Simulation summary

In2NSb (P-4m2) was studied in PBEsol, where its density of states within about 0.4 eV of the Fermi level equals 0.443 states/eV per atom.
Within r2SCAN, RhNiCu (P3m1) is found to have a density of states within about 0.4 eV of the Fermi level of 0.897 states/eV per atom, a spin polarisation near the Fermi level of -50.39 % and a largest spin moment on one atom of 0.801 μB.
FeCuNi2 (P2/m) was studied in LAK, where its density of states within about 0.4 eV of the Fermi level equals 0.611 states/eV per atom, its spin polarisation near the Fermi level equals -57.62 % and its largest spin moment on one atom equals 3.114 μB.
orthorhombic Ni2GeSi (Pmn21) was studied in PBEsol, where its density of states within about 0.4 eV of the Fermi level equals 0.316 states/eV per atom.
Within PBE, NiPd (P-3m1) (4 + 4 superlattice) is found to have a density of states within about 0.4 eV of the Fermi level of 1.647 states/eV per atom, a spin polarisation near the Fermi level of -50.95 % and a largest spin moment on one atom of 0.770 μB.
Within PBEsol, tetragonal Eu4SeSTe2 (P4/mmm) (superlattice with a 1 + 1 repeat) is found to have a density of states within about 0.4 eV of the Fermi level of 0.937 states/eV per atom, a spin polarisation near the Fermi level of 81.02 % and a largest spin moment on one atom of 6.598 μB.
orthorhombic titanium molybdenum ruthenium nitride (TiMo2RuN2) (Imm2) was studied in LAK, where its density of states within about 0.4 eV of the Fermi level equals 0.496 states/eV per atom.
Within rev-vdW-DF2, B1 hafnium(III) nitride is found to have a density of states within about 0.4 eV of the Fermi level of 0.300 states/eV per atom, a shear modulus (Hill average) of 166.5 GPa, a Young's modulus (Hill average) of 417.6 GPa, an elastic constant C11 of 631.1 GPa, an elastic constant C12 of 109.0 GPa and an elastic constant C44 of 122.2 GPa. In experiments on it, the shear modulus is 174 GPa (rock salt), the Young's modulus is 420 GPa (ceramic, 298 K, stoichiometric, porosity unknown), the C11 is 679 GPa (rock salt), the C12 is 119 GPa (295 K, neutron scattering) and the C44 is 150 GPa (rock salt).